When TaWAs2 (P21/c) (2 + 2 superlattice) is calculated with DFT-HSE06, the V/N is 16.9 Å^3/atom.
We ran DFT-PBEsol on VCa2O3 (P-3m1, #164) (remark: not the ground state) and found that its V/N is 11.9 Å^3/atom.
We ran DFT-PBEsol on CuZr4P (P4/mcc, #124) and found that its V/N is 18.2 Å^3/atom.
When Ag2Pd3Sb (Cmmm, #65) is calculated with DFT-PBEsol (remark: doubtful: it relaxed to a cell whose proportions differ from the given one's by over 8%), the V/N is 16.2 Å^3/atom.
We ran PET-OMat-S (machine-learned potential) on GaAlFe4Ti2 (P4/mmm, #123) ((1,1) superlattice) and found that its V/N is 12.5 Å^3/atom.
We ran DFT-HSE06 on ZnAuSr (Pnma, #62) and found that its V/N is 24.4 Å^3/atom.
When YNi2Sb (P63/mmc) is calculated with DFT-r2SCAN, the V/N is 17.5 Å^3/atom.
When CoZrGe (Pnma, #62) is calculated with SevenNet-0 (machine-learned potential), the V/N is 15.7 Å^3/atom.
When AgHf2N (P63/mmc, #194) is calculated with HSE12+SOC, the V/N is 16.2 Å^3/atom.
When α-silver gallium oxide is calculated with DFT-PBEsol, the V/N is 11.9 Å^3/atom. Measurements on AgGaO2 (Pna21) find a volume of 13.59 Å³/atom (293 K, diffraction).
We ran PET-MAD-S 1.6+D3(BJ) (machine-learned potential) on Zn4SSeTe2 (I-4) and found that its V/N is 24.1 Å^3/atom.
When rock salt indium arsenide is calculated with vdW-DF-cx, the V/N is 23.2 Å^3/atom. In experiments on InAs (F-43m), the volume is 27.79 Å³/atom (diffraction).